At the PBE level, monoclinic ordered Zr₀.₅Ti₀.₅Si₀.₅Ge₀.₅ in Pm (remark: doubtful: it includes the strain energy of another functional's geometry) shows a formation energy of -0.73 eV/atom. At the LDA level, orthorhombic ordered Hg₀.₂₅Zn₀.₇₅Te in Amm2 ([010] axis strained uniaxially by -2%) shows a volume of 28.7 Å³/atom. At the HSE06@PBE level, trigonal GeSi₂C₃ in P3m1 shows a computed band gap of 1.82 eV. At the EAM (force field) level, monoclinic PdAu₄ in C2/m (+1.5% biaxial strain parallel to (010)) shows an energy relative to the unstrained cell of 4.181 meV/atom and a mean in-plane stress, positive in tension of 2.687 GPa. According to PBEsol, breithauptite (NiSb) in P6₃/mmc has a lattice constant a of 3.915 Å, a lattice constant c of 5.073 Å, a density of 8.900 g/cm³ and a mean distance to the nearest neighbour of 2.564 Å. Experimentally, NiSb (P63/mmc) has a = 3.942, c = 5.155 Å (breithauptite, niccolite type, 298 K, X-ray diffraction) and a density of 8.23 g/cm³ (breithauptite, specific gravity). According to PET-OMat-S (machine-learned potential), Pb5S2Se2Te in R-3m has a formation energy of -0.52 eV/atom. According to PBE, monoclinic Ba₄FeNiO₈ in Pc (+2.25% biaxial strain parallel to (001)) has a net magnetic moment of 0.42 μB/atom. According to PET-OMAD-S (machine-learned potential), hexagonal ordered Ge₀.₇₅Si₀.₂₅ in P6̄m2 ([0001] axis strained uniaxially by -1%) (remark: without LO-TO splitting) has a highest zone-center phonon frequency of 450 cm-1. At the PBE level, trigonal InGaAlSb₃ in P3m1 (remark: doubtful) shows an elastic constant C44 of 21.89 GPa, a Poisson's ratio (Hill average) of 0.272, a Vickers hardness (empirical estimate) of 3.433 GPa, a longitudinal speed of sound in a polycrystal of 3.843 km/s, a transverse speed of sound in a polycrystal of 2.151 km/s and an elastic Debye temperature of 223.4 K. At the PET-MAD-S 1.6+D3(BJ) (machine-learned potential) level, t-Te (-1.6% biaxial strain parallel to (0001)) (remark: without LO-TO splitting) shows a highest zone-center phonon frequency of 134 cm-1. As measured, unstrained Te (P3221) has a highest zone-centre phonon of 141 cm⁻¹ (Raman at room temperature). According to LAK, monoclinic RuIr₄Co₃ in P2 (+6.75% shear, axes [001] and [010]) has a density of states within about 0.2 eV of the Fermi level of 0.789 states/eV per atom, a spin polarisation near the Fermi level of -29.65 % and a largest spin moment on one atom of 2.313 μB. According to RPBE, monoclinic ordered Mg₀.₅Zn₀.₅O in Cm (Cm ordered phase, 56% dissimilar pairs) has a formation energy of -1.98 eV/atom. According to PBE+D3(BJ), WMo3S4Se4 in P3m1 (+2% biaxial strain in the (0001) plane) (remark: doubtful: the gap is so narrow that the bands may be inverted) has a mean electron effective mass of 0.58 m_e. According to PBE, an atomically thin sheet of HfSnTe₄ has a work function of 5.24 eV. According to PBE, rhombohedral CePbIn₂O₆ in R32 has a computed smallest direct gap of 0.657 eV. According to r2SCAN, tetragonal NiMn in P4/mmm (under uniaxial strain of +1.5% in the [001] direction, other dimensions fixed) has a net magnetic moment of 0.00 μB/atom. According to MACE-MPA-0+D3(BJ) (machine-learned potential), tetragonal ZnSnO₂ in P4mm has a volume of 16.5 Å³/atom. At the r2SCAN level, cubic CrZrF₆ in Fm3̄m shows a net magnetic moment of 0.50 μB/atom. According to SevenNet-0 (machine-learned potential), orthorhombic CaMgAsBr in Pmm2 has a formation energy of -1.09 eV/atom. According to PBEsol, monoclinic ordered Ge₁.₅Si₁.₅N₄ in C2 (-0.8% biaxial strain parallel to (001)) has a lattice constant a of 9.294 Å, a lattice constant b of 6.588 Å, a lattice constant c of 6.567 Å, a density of 4.761 g/cm³, a mean distance to the nearest neighbour of 1.758 Å and a shortest distance from N to its first shell of neighbours of 1.728 Å. According to PBEsol, LiNa7O4 in C2/m has a density of 2.113 g/cm³, a mean distance to the nearest neighbour of 2.148 Å, a lattice constant a of 5.733 Å, a lattice constant b of 5.766 Å, a lattice constant c of 11.05 Å and a β of the conventional cell of 94.22 °. At the r2SCAN level, trigonal MgBe₂As₂ in P3̄m1 shows a lowest optical phonon at the zone centre (negative if imaginary) of 104.2 cm⁻¹, a mean electronic relative permittivity of 9.392 and a long-wavelength refractive index (mean over directions) of 3.065. According to PET-OMAD-S (machine-learned potential), tetragonal LaOCl (+1.5% biaxial strain parallel to (100)) has a volume of 20.1 Å³/atom. When unstrained LaOCl (P4/nmm) is measured, the volume is 19.47 Å³/atom (293 K, diffraction). At the PBE level, orthorhombic Pt₂PbSi in Pmc2₁ (in the Pt₂GeSi lattice) shows a computed band gap of 0.00 eV. According to PET-OMAD-S (machine-learned potential), cubic LiPtIn₂ in Fm3̄m has a volume of 17.3 Å³/atom. According to WC, sellaite (MgF₂) (-1.6% biaxial strain parallel to (001)) has a computed smallest direct gap of 6.875 eV. As measured, unstrained MgF2 (P42/mnm) has an optical gap of 11.8 eV (single crystal, approximate one-photon absorption edge). At the PBEsol level, rhombohedral IrAl₅ in R3̄c (-0.8% biaxial strain parallel to (0001)) shows a lattice constant a of 4.634 Å, a lattice constant c of 28.68 Å, a density of 6.111 g/cm³, a mean distance to the nearest neighbour of 2.663 Å, a shortest distance from Ir to its first shell of neighbours of 2.678 Å and a longest distance from Ir to its first shell of neighbours of 2.837 Å. According to SCAN, rhombohedral BiRuAl₂O₆ in R3 (in the BiRuFe₂O₆ lattice) has a density of states within about 0.2 eV of the Fermi level of 0.628 states/eV per atom and a largest spin moment on one atom of 0.000 μB. According to PBEsol, trigonal ordered Ge₀.₂₅Si₀.₇₅O₂ in P3 (-2% biaxial strain parallel to (112̄0)) has a volume of 15.7 Å³/atom. According to rVV10, monoclinic ordered Ge₀.₅Si₀.₅O₂ in P2₁ (-1.5% biaxial strain parallel to (001)) (remark: doubtful: it includes the strain energy of another functional's geometry) has an energy relative to the unstrained cell of -1.279 meV/atom. According to GFN1-xTB (tight binding), hcp Ru (ε_biax = +2% in the (0001) plane, all other strains zero) has a lowest optical phonon at the zone centre (negative if imaginary) of 148.2 cm⁻¹. According to LDA, tetragonal KCu₂BN₂ in I4/mmm has a lowest optical phonon at the zone centre (negative if imaginary) of -159.7 cm⁻¹.